Simulation summary

Q: What does r²SCAN+rVV10 give for InGa3Se4 [Pm]?
A: The atomic volume is 25.7 A^3/atom.

Q: What does HSE06+D3 give for InOI [Pmmn, No. 59]?
A: The atomic volume is 23.3 A^3/atom.

Task: estimate the vdW-DF-cx result for TaBaS$_{3}$ [P6$_{3}$/mmc, No. 194].
Answer: atomic volume 22.6 A^3/atom
Measurements on TaBaS3 (P63/mmc) find a volume of 23.31 Å³/atom (diffraction).

Q: What does r²SCAN+rVV10 give for CuCa$_{2}$PBr$_{2}$ [P6$_{3}$/mmc, No. 194]?
A: The atomic volume is 24.6 A^3/atom.

Q: What does HSE06 give for AuRbO$_{2}$ [Cmcm, No. 63]?
A: The atomic volume is 22.1 A^3/atom.
As measured, it has a volume of 20.89 Å³/atom (diffraction).

Q: What does r²SCAN give for PbSrGeSe$_{4}$ [Ama2, No. 40]?
A: The atomic volume is 29.3 A^3/atom.

Q: What does r²SCAN give for 2H-AlAgO$_{2}$?
A: The atomic volume is 11.0 A^3/atom.
When AlAgO2 (P63/mmc) is measured, the volume is 11.09 Å³/atom (diffraction).

Task: estimate the r²SCAN result for Y3Sc3RuTe2 [P-62m].
Answer: atomic volume 24.6 A^3/atom

Q: What does r²SCAN+rVV10 give for Cs2LiCeCl6 [Fm-3m]?
A: The atomic volume is 29.5 A^3/atom.

Q: What does r²SCAN give for RaSiO3 [Cmc21]?
A: The atomic volume is 17.0 A^3/atom.

Q: What does rev-vdW-DF2 give for CdSb$_{2}$Br$_{2}$ [R$\bar{3}$m, No. 166]?
A: The atomic volume is 32.1 A^3/atom.

Task: estimate the HSE06 result for GaZnPS [Pmn2$_{1}$, No. 31].
Answer: atomic volume 20.2 A^3/atom

Task: estimate the r²SCAN+rVV10 result for CsSnCl3 [Cmc21].
Answer: atomic volume 34.4 A^3/atom
Experiment gives CsSnCl3 (Pm-3m) a volume of 33.35 Å³/atom (diffraction).

Task: estimate the r²SCAN+rVV10 result for TaSiC$_{2}$ [P3m1, No. 156].
Answer: atomic volume 10.9 A^3/atom

Task: estimate the r²SCAN+rVV10 result for Pb$_{3}$Sb$_{2}$Te$_{6}$ [C2/m, No. 12].
Answer: atomic volume 35.0 A^3/atom

Q: What does r²SCAN+D4 give for ScOI [C2/m]?
A: The atomic volume is 22.6 A^3/atom.

Task: estimate the r²SCAN result for Au$_{2}$CaLi [Fm$\bar{3}$m, No. 225].
Answer: atomic volume 20.3 A^3/atom

Q: What does r²SCAN+rVV10 give for HgNa$_{4}$As$_{2}$ [R$\bar{3}$m, No. 166]?
A: The atomic volume is 27.6 A^3/atom.

Task: estimate the r²SCAN result for LuYBi2 [R-3m].
Answer: atomic volume 30.7 A^3/atom

Task: estimate the r²SCAN+rVV10 result for CsLiTlVO4 [Cmc21].
Answer: atomic volume 17.6 A^3/atom

Task: estimate the PBE result for NbBa$_{2}$SbO$_{6}$ [R3, No. 146].
Answer: atomic volume 16.9 A^3/atom

Q: What does r²SCAN give for ZnNaF$_{3}$ [R3c, No. 161]?
A: The atomic volume is 11.9 A^3/atom.
Measurements on ZnNaF3 (Pnma) find a volume of 11.72 Å³/atom (293 K, diffraction).

Q: What does HSE06+D3 give for NaPS$_{2}$ [C2/c, No. 15]?
A: The atomic volume is 22.1 A^3/atom.

Q: What does r²SCAN give for PtNi$_{2}$Ta [I4/mmm, No. 139]?
A: The atomic volume is 13.3 A^3/atom.

Task: estimate the r²SCAN+rVV10 result for rocksalt TiN.
Answer: atomic volume 9.4 A^3/atom
Experimentally, TiN (Fm-3m) has a volume of 9.51 Å³/atom (diffraction).

Q: What does r²SCAN+rVV10 give for LaTe [P6$_{3}$/mmc, No. 194]?
A: The atomic volume is 34.5 A^3/atom.
Experimentally, LaTe (Fm-3m) has a volume of 33.32 Å³/atom (diffraction).

Task: estimate the r²SCAN result for CaLa3Zn4Te2 [R-3m].
Answer: atomic volume 27.5 A^3/atom

Q: What does r²SCAN+rVV10 give for α-InCuSe$_{2}$?
A: The atomic volume is 24.2 A^3/atom.
As measured, InCuSe2 (I-42d) has a volume of 24.30 Å³/atom (293 K, diffraction).

Q: What does r²SCAN+rVV10 give for Sr3Sc2O5I2 [Cmmm]?
A: The atomic volume is 20.4 A^3/atom.

Q: What does vdW-DF3-opt2 give for W$_{2}$LiN$_{4}$H$_{3}$ [R3m, No. 160]?
A: The atomic volume is 8.3 A^3/atom.

Task: estimate the r²SCAN+rVV10 result for BeMg$_{2}$Cl$_{6}$ [C2, No. 5].
Answer: atomic volume 20.5 A^3/atom

Q: What does r²SCAN+rVV10 give for CaAl2TaN4 [P-3m1]?
A: The atomic volume is 11.4 A^3/atom.